Calculated properties

Within PET-OMat-S (machine-learned potential), TaFeIrNi (#47) is found to have a G_H of 113.9 GPa, an E_Hill of 288.9 GPa, a Hill-averaged Poisson ratio of 0.269, a polycrystalline longitudinal sound velocity of 4.893 km s⁻¹, a S-wave velocity of the polycrystalline material of 2.752 km s⁻¹ and an elastic Debye temperature θ_D of 383.2 K.
Within r²SCAN, BaSrHgSi (#216) is found to have a Hill-averaged Poisson ratio of 0.232, a polycrystalline longitudinal sound velocity of 3.317 km s⁻¹, a S-wave velocity of the polycrystalline material of 1.960 km s⁻¹ and an elastic Debye temperature θ_D of 204.0 K.
Within AM05, Hf₂NiSi₂ (#12) (remark: doubtful: it includes the strain energy of another functional's geometry) is found to have a ΔE_f of -1.0 eV per atom.
Within PET-OMat-S (machine-learned potential), TaMo2W3Al2 (C2) is found to have a G_H of 107.8 GPa, an E_Hill of 276.5 GPa, a Hill-averaged Poisson ratio of 0.282, a polycrystalline longitudinal sound velocity of 5.265 km s⁻¹, a S-wave velocity of the polycrystalline material of 2.902 km s⁻¹ and an elastic Debye temperature θ_D of 383.2 K.
Mg₃RuAu₂ (#123) was studied in LDA, where its V/N equals 16 Å³/atom.
Within EAM (force field), L12 TiAl₃ (#221) (-3% [110] uniaxial strain, lateral dimensions fixed) is found to have a lowest optical-branch frequency at the BZ center (negative for an imaginary mode) of 238.1 cm^-1.
Within PBEsol, Ca₂IrGaO₆ (#12) ((010) in-plane biaxial strain of +0.75%) is found to have a net magnetization of 0.2 μB per atom.
Within SCAN, PdPt₅ (#12) (7.5 GPa) is found to have a N(E) within ~0.2 eV of E_F of 1.571 states/eV per atom.
Within HSE06, Sn₄Te₃Se (#221) is found to have a V/N of 31 Å³/atom.
CsVSb (#129) was studied in HSE06, where its net magnetization equals 0.0 μB per atom.
Within HSE06, Hf2NbNi4Ge4 (Immm) is found to have a calculated bandgap energy of 0.0 eV.
Pb₂Cd₂SnSe₅ (#2) was studied in r²SCAN, where its V/N equals 26 Å³/atom.
Within r²SCAN, Sc₂CuAgO₄ (#187) is found to have a G_H of 42.64 GPa, an E_Hill of 116.3 GPa, a C11 of 219.0 GPa, a C12 of 70.41 GPa and a C13 of 93.93 GPa.
Within PBEsol, CsCrTe₂ (#160) (0.5 GPa) is found to have a V/N of 31 Å³/atom.
KMnBr₆ (#148) was studied in r²SCAN (remark: doubtful), where its cell length c equals 18.44 Å.
CdHgS₂ (#160) ((101̄0) in-plane biaxial strain of +1.5%) was studied in mBEEF, where its strain energy E_s equals 2.517 meV atom⁻¹ and its ⟨σ_∥⟩ (tension positive) equals 1.225 GPa.
CrMoMn₂Rh₁₂ (#139) was studied in PBEsol, where its ΔE_f equals -0.2 eV per atom.
Within PBEsol+DMFT, Mn₂CuPb (#216) is found to have a largest persistent d-electron local moment in the paramagnet of 3.513 μB and a maximum equal-time d-shell moment of 3.652 μB.
YPdP (#187) was studied in LDA (remark: doubtful: it includes the strain energy of another functional's geometry), where its ΔE_f equals -1.3 eV per atom.
Within PBEsol, LaCmBr3Cl3 (P-6) (+1.5% uniaxial strain along [11-20]) is found to have a strain averaged over the two transverse directions of -0.383 %.
Fe5SbAs3 (Imm2) (+4.5% shear strain between [001] and [100]) was studied in HSE06, where its calculated bandgap energy equals 0.0 eV.
Measurements on FeCo2Ga (Fm-3m) at ambient pressure find a saturation moment per atom of 1.292 μB. Within LDA, Heusler FeCo₂Ga (1.5 GPa) is found to have a net magnetization of 1.2 μB per atom.
Within HSE06, Ge5S6 (C2/m) is found to have a calculated bandgap energy of 0.0 eV.
Within HSE12s, VZr3S7Se (P3m1) is found to have a largest on-site spin moment of 1.305 μB.
Within r²SCAN, Mg₄SiGe₃P₂As₆ (#1) is found to have a maximum distance from As to its first-shell neighbors of 2.636 Å.
PdAg₂O (#63) was studied in MACE-MPA-0 (machine-learned potential), where its ΔE_f equals -0.2 eV per atom.
Within HSE06+D3(BJ), HfTi4Se10 (P-3m1) (remark: doubtful: it includes the strain energy of another functional's geometry) is found to have a ΔE_f of -1.3 eV per atom.
A sheet of NbSnSe4 (+2% biaxial strain in its plane) was studied in PBEsol, where its N(E) within ~0.2 eV of E_F equals 0.482 states/eV per atom, its strain energy E_s equals 6.763 meV atom⁻¹ and its mean normal membrane stress (tension positive) equals 1.291 N/m.
Within GFN1-xTB (tight binding), InB₃N₄ (#38) ((010) in-plane biaxial strain of +0.75%) (remark: doubtful: it relaxed to a cell whose proportions differ from the given one's by over 8%) is found to have a V/N of 12 Å³/atom.
Within HSEsol, Pt₃Ir₂PdNi₆ (#25) is found to have a N(E) within ~0.4 eV of E_F of 0.480 states/eV per atom, a spin polarization near the Fermi level of -29.73 % and a largest on-site spin moment of 1.130 μB.
MgCoMn₂B (#123) was studied in BEEF-vdW, where its ΔE_f equals 0.0 eV per atom.
CdHg₃ZnTe₅ (#160) was studied in MACE-MPA-0+D3(BJ) (machine-learned potential), where its V/N equals 34 Å³/atom.